{"formula": "ScHfMg2Ca2Ge4", "sg": "Amm2, orthorhombic", "case": "(001)-plane biaxial strain: +0.8%", "xc": "DFT (PBEsol)", "average DOS within approximately ±0.2 eV of the Fermi level [states/eV per atom]": 0.364, "strain energy [meV/atom]": 1.096, "average in-plane stress (tensile positive) [GPa]": 1.222}
{"formula": "ZrWSi2", "sg": "Pmc21, orthorhombic", "xc": "DFT-LDA", "average DOS within approximately ±0.2 eV of the Fermi level [states/eV per atom]": 0.687}
{"formula": "As3Al2N2P3", "sg": "R3m, rhombohedral", "case": "at a pressure of 2.5 GPa", "xc": "DFT (PBEsol)", "average DOS within approximately ±0.2 eV of the Fermi level [states/eV per atom]": 0.178}
{"formula": "CrNbN", "sg": "P4/nmm, tetragonal", "case": "(001)-plane biaxial strain: -1%", "xc": "r2SCAN meta-GGA", "average DOS within approximately ±0.2 eV of the Fermi level [states/eV per atom]": 0.343, "strain energy [meV/atom]": 5.306, "average in-plane stress (tensile positive) [GPa]": -7.791}
{"formula": "Ta2NbMo2C5", "sg": "I4/mmm", "case": "-3% biaxial strain in the (001) plane, other dimensions held", "xc": "DFT (PBE)", "average DOS within approximately ±0.2 eV of the Fermi level [states/eV per atom]": 0.346, "strain energy [meV/atom]": 58.41, "average in-plane stress (tensile positive) [GPa]": -30.76}
{"formula": "fluorite-type LaH2", "sg": "Fm-3m", "case": "+1.5% uniaxial strain along [001]", "xc": "r2SCAN meta-GGA", "average DOS within approximately ±0.2 eV of the Fermi level [states/eV per atom]": 0.303, "average vF [10⁵ m/s]": 5.355, "strain energy [meV/atom]": 0.633, "longitudinal stress in uniaxial tension (+) or compression (−) [GPa]": 0.961}
{"formula": "IrOsSe4", "sg": "P2/m, monoclinic", "xc": "optB88-vdW", "average DOS within approximately ±0.2 eV of the Fermi level [states/eV per atom]": 1.004}
{"formula": "HfZrNi6B", "sg": "P4mm", "case": "on the lattice of HfZrIr6B", "xc": "vdW-DF-cx", "average DOS within approximately ±0.2 eV of the Fermi level [states/eV per atom]": 0.997}
{"formula": "Ni2Bi3", "sg": "P-3m1", "xc": "DFT (PBEsol)", "average DOS within approximately ±0.2 eV of the Fermi level [states/eV per atom]": 0.654}
{"formula": "Pd3Co5", "sg": "Pm, monoclinic", "case": "(100)-plane biaxial strain: -0.5%", "xc": "DFT (PBEsol)", "average DOS within approximately ±0.2 eV of the Fermi level [states/eV per atom]": 0.862, "spin polarisation near the Fermi level [%]": -62.69, "largest atomic spin magnetic moment [μB]": 1.815, "strain energy [meV/atom]": 0.718, "average in-plane stress (tensile positive) [GPa]": -1.944}
{"formula": "MnTe", "sg": "P63/mmc, hexagonal", "xc": "WC", "remark": "doubtful", "average DOS within approximately ±0.2 eV of the Fermi level [states/eV per atom]": 0.342}
{"formula": "CdGeH3F3", "sg": "Pmmm, orthorhombic", "xc": "DFT (PBEsol)", "average DOS within approximately ±0.2 eV of the Fermi level [states/eV per atom]": 0.100}
{"formula": "ZnNi4Zr", "sg": "F-43m, cubic", "case": "-1.6% uniaxial strain parallel to [001]", "xc": "DFT-LDA", "average DOS within approximately ±0.2 eV of the Fermi level [states/eV per atom]": 0.576, "strain energy [meV/atom]": 1.887, "longitudinal stress in uniaxial tension (+) or compression (−) [GPa]": -3.179}
{"formula": "NiHf6Sb2", "sg": "P-62m, hexagonal", "xc": "rSCAN", "average DOS within approximately ±0.2 eV of the Fermi level [states/eV per atom]": 0.522}
{"formula": "TiHfN2", "sg": "P4/mmm, tetragonal", "case": "(100)-plane biaxial strain: -0.5%", "xc": "DFT (PBEsol)", "average DOS within approximately ±0.2 eV of the Fermi level [states/eV per atom]": 0.387, "average vF [10⁵ m/s]": 7.763, "strain energy [meV/atom]": 1.016, "average in-plane stress (tensile positive) [GPa]": -3.067}
{"formula": "PdPt", "sg": "I41/amd, tetragonal", "xc": "r2SCAN+rVV10", "average DOS within approximately ±0.2 eV of the Fermi level [states/eV per atom]": 1.893, "average vF [10⁵ m/s]": 2.718}
{"formula": "MoMnBa2O6", "sg": "Fm-3m, cubic", "case": "at a pressure of 4.5 GPa", "xc": "DFT (PBE)", "average DOS within approximately ±0.2 eV of the Fermi level [states/eV per atom]": 0.343, "spin polarisation near the Fermi level [%]": 9.26, "largest atomic spin magnetic moment [μB]": 3.702, "measured": "MoMnBa2O6 (Fm-3m) at ambient pressure: ordered moment = 3.87 μB (for Mn, 1.5 K, neutron powder diffraction)"}
{"formula": "WMoSe6", "sg": "P4/mmm", "xc": "r2SCAN meta-GGA", "remark": "doubtful", "average DOS within approximately ±0.2 eV of the Fermi level [states/eV per atom]": 0.675}
{"formula": "L12 MnNi3", "sg": "Pm-3m, cubic", "case": "(111)-plane biaxial strain: -1%", "xc": "DFT (PBE)", "average DOS within approximately ±0.2 eV of the Fermi level [states/eV per atom]": 1.060, "spin polarisation near the Fermi level [%]": 11.80, "largest atomic spin magnetic moment [μB]": 2.993, "measured": "unstrained MnNi3 (Pm-3m): ordered moment = 3.15 μB (for Mn, atomically ordered alloy, approximate value)"}
{"formula": "fcc Ir", "xc": "r2SCAN meta-GGA", "average DOS within approximately ±0.2 eV of the Fermi level [states/eV per atom]": 0.889, "average vF [10⁵ m/s]": 8.105}
{"formula": "ζ′-SnAu5", "xc": "DFT (PBE)", "average DOS within approximately ±0.2 eV of the Fermi level [states/eV per atom]": 0.266}
{"formula": "Hf3VC2N2", "sg": "P3m1", "case": "on the lattice of Nb3VC2N2", "xc": "r2SCAN meta-GGA", "average DOS within approximately ±0.2 eV of the Fermi level [states/eV per atom]": 0.639}
{"formula": "PbZr2O3", "sg": "P-6m2, hexagonal", "xc": "r2SCAN meta-GGA", "average DOS within approximately ±0.2 eV of the Fermi level [states/eV per atom]": 0.541}
{"formula": "CoPtSi", "sg": "P63/mmc, hexagonal", "xc": "DFT (PBEsol)", "average DOS within approximately ±0.2 eV of the Fermi level [states/eV per atom]": 0.565}
{"formula": "Si7C", "sg": "P-43m, cubic", "case": "+3% uniaxial strain parallel to [001]", "xc": "DFT (PBE)", "average DOS within approximately ±0.2 eV of the Fermi level [states/eV per atom]": 0.056, "strain energy [meV/atom]": 6.955, "longitudinal stress in uniaxial tension (+) or compression (−) [GPa]": 4.366}
{"formula": "Al4N3Sb", "sg": "P3m1, trigonal", "case": "at a pressure of 2 GPa", "xc": "DFT-LDA", "average DOS within approximately ±0.2 eV of the Fermi level [states/eV per atom]": 0.164}
{"formula": "In2NAs", "sg": "R3m, rhombohedral", "xc": "DFT-LDA", "average DOS within approximately ±0.2 eV of the Fermi level [states/eV per atom]": 0.178, "average vF [10⁵ m/s]": 3.885}
{"formula": "Au3AgSe2", "sg": "R-3m, rhombohedral", "xc": "r2SCAN meta-GGA", "average DOS within approximately ±0.2 eV of the Fermi level [states/eV per atom]": 0.456}
{"formula": "GeV4C4Sn", "sg": "P3m1, trigonal", "xc": "AM05", "remark": "doubtful", "average DOS within approximately ±0.2 eV of the Fermi level [states/eV per atom]": 0.473}
{"formula": "Ni5PtFeMn", "sg": "Pmmm, orthorhombic", "xc": "DFT-LDA", "average DOS within approximately ±0.2 eV of the Fermi level [states/eV per atom]": 0.800, "spin polarisation near the Fermi level [%]": -27.65, "largest atomic spin magnetic moment [μB]": 3.233}
{"formula": "MgSiPAs", "sg": "R3m", "case": "+1.5% biaxial strain in the (0001) plane", "xc": "AM05", "average DOS within approximately ±0.2 eV of the Fermi level [states/eV per atom]": 0.354, "average vF [10⁵ m/s]": 3.135}
{"formula": "Ag4AsI", "sg": "I4/mmm, tetragonal", "case": "lattice fixed to that of Na4AsI", "xc": "DFT-LDA", "average DOS within approximately ±0.2 eV of the Fermi level [states/eV per atom]": 0.329}